Calculated properties

Crystal & Space group & Case & Method & Remark & Result & observed \\
\hline
ScSn$_{2}$BiO$_{6}$ & Imm2 & - & SevenNet-0 (machine-learned potential) & - & enthalpy of formation -1.62 eV per atom & - \\
MgSiN$_{2}$ & R3m & biaxially strained by +3% in the (0001) plane, cell otherwise fixed & HSE06@PBE & - & computed energy gap 2.43 eV & unstrained MgSiN2 (Pna21): band gap = 5.6 eV (X-ray emission and absorption) \\
Y2Co5Si4 & Cmce & - & PBE & - & cell parameter a 9.102 Å; lattice constant b 13.26 Å; c 5.285 Å & - \\
ordered AlP$_{0.5}$As$_{0.25}$Sb$_{0.25}$ & Cm & - & r2SCAN & - & mean atomic volume 23.2 Å3/atom & - \\
ordered In$_{0.5}$Al$_{0.5}$Sb & P$\bar{4}$m2 & uniaxially strained by +2.4% along [001] & PBEsol & - & CBM effective mass 0.04 mₑ & - \\
NaNbS$_{2}$ & P6$_{3}$/mmc & +3% equibiaxial strain in (10$\bar{1}$0) & revPBE & without LO-TO splitting & maximum zone-center phonon frequency (no LO-TO splitting) 385 cm⁻¹ & - \\
anti-CdCl2-type Cs$_{2}$O & - & under 0.5 GPa & r2SCAN & - & cell parameter a 4.175 Å; c 19.51 Å; calculated density 4.768 g/cm^3; average nearest-neighbor distance 2.846 Å; minimum first-shell distance around O 2.846 Å; longest O bond length in the first coordination shell 2.846 Å & Cs2O (R-3m) at ambient pressure: a = 4.256, c = 18.99 Å (X-ray powder diffraction), density = 4.65 g/cm³ \\
NbBSi2 & R3m & - & PBEsol & - & cell parameter a 3.119 Å; c 19.41 Å; calculated density 4.870 g/cm^3; average nearest-neighbor distance 2.287 Å; minimum first-shell distance around Nb 2.294 Å; longest Nb bond length in the first coordination shell 2.710 Å & - \\
wurtzite GaN & P63mc & - & GW (G0W0@LDA) & - & computed energy gap 3.25 eV & band gap = 3.4 eV (2H) \\
ordered W$_{0.75}$Mo$_{0.25}$Se$_{2}$ & P$\bar{6}$m2 & - & HSE06 & - & computed energy gap 1.42 eV & - \\
GaAlO$_{3}$ & R3c & -1.5% equibiaxial strain in (10$\bar{1}$0) & PET-OMAD-S (machine-learned potential) & - & energy relative to the unstrained structure 5.402 meV atom⁻¹; average in-plane stress (tensile positive) -6.492 GPa & - \\
ReBiO4 & Cmcm & -1% uniaxial strain along [001] & PBE & - & electronic DOS in a window of about ±0.4 eV centered on the Fermi energy 0.231 states/eV per atom & - \\
TaWSe$_{2}$Te$_{2}$ & P$\bar{6}$m2 & - & r2SCAN+rVV10 & - & electronic DOS in a window of about ±0.2 eV centered on the Fermi energy 0.815 states/eV per atom & - \\
orthorhombic NiGe & Pnma & strained +3% in shear between [001] and [100] & SevenNet-0 (machine-learned potential) & - & energy relative to the unstrained structure 2.142 meV atom⁻¹; shear stress component 1.681 GPa & - \\
LiNi$_{3}$Cu$_{3}$Sn & Amm2 & - & PBEsol & - & electronic DOS in a window of about ±0.2 eV centered on the Fermi energy 0.490 states/eV per atom & - \\
MoRh$_{9}$ & P$\bar{6}$m2 & - & PBEsol & - & mean atomic volume 13.7 Å3/atom & - \\
ordered In$_{0.875}$Al$_{0.125}$P & P$\bar{4}$2m & - & r2SCAN & - & mean atomic volume 25.0 Å3/atom & - \\
MgPbO$_{2}$ & - & 2D sheet, +1.5% in-plane biaxial strain & PBEsol & doubtful & electron affinity χ 1.89 eV & - \\
ordered AlP$_{0.5}$Sb$_{0.5}$ & P$\bar{4}$m2 & - & PBEsol & - & calculated density 3.494 g/cm^3; average nearest-neighbor distance 2.473 Å; cell parameter a 4.106 Å; c 5.828 Å; average nearest-neighbor distance at the 4-coordinate P site 2.424 Å & - \\
ScTaGa$_{2}$ & Pmn2$_{1}$ & - & PBEsol & - & electronic DOS in a window of about ±0.4 eV centered on the Fermi energy 0.558 states/eV per atom & - \\
ordered Hf$_{0.5}$Zr$_{0.5}$VSi$_{2}$ & Pmm2 & under 2.5 GPa & PBEsol & - & mean atomic volume 15.1 Å3/atom & - \\
ordered AlIn$_{0.5}$Ga$_{0.5}$O$_{3}$ & P$\bar{6}$m2 & in the Sc$_{2}$InGaO$_{6}$ lattice & PBEsol & - & average nearest-neighbor distance 2.041 Å; average nearest-neighbor distance at the 6-coordinate Al site 2.148 Å & - \\
PbZnSSe & Pmm2 & - & LDA & doubtful: the gap is so narrow that the bands may be inverted & orientationally averaged effective hole mass (harmonic average) 0.345 mₑ & - \\
Ta$_{6}$CN$_{2}$ & C2/m & +1.2% equibiaxial strain in (001) & PET-OMat-S (machine-learned potential) & - & energy relative to the unstrained structure 3.086 meV atom⁻¹; average in-plane stress (tensile positive) 2.825 GPa & - \\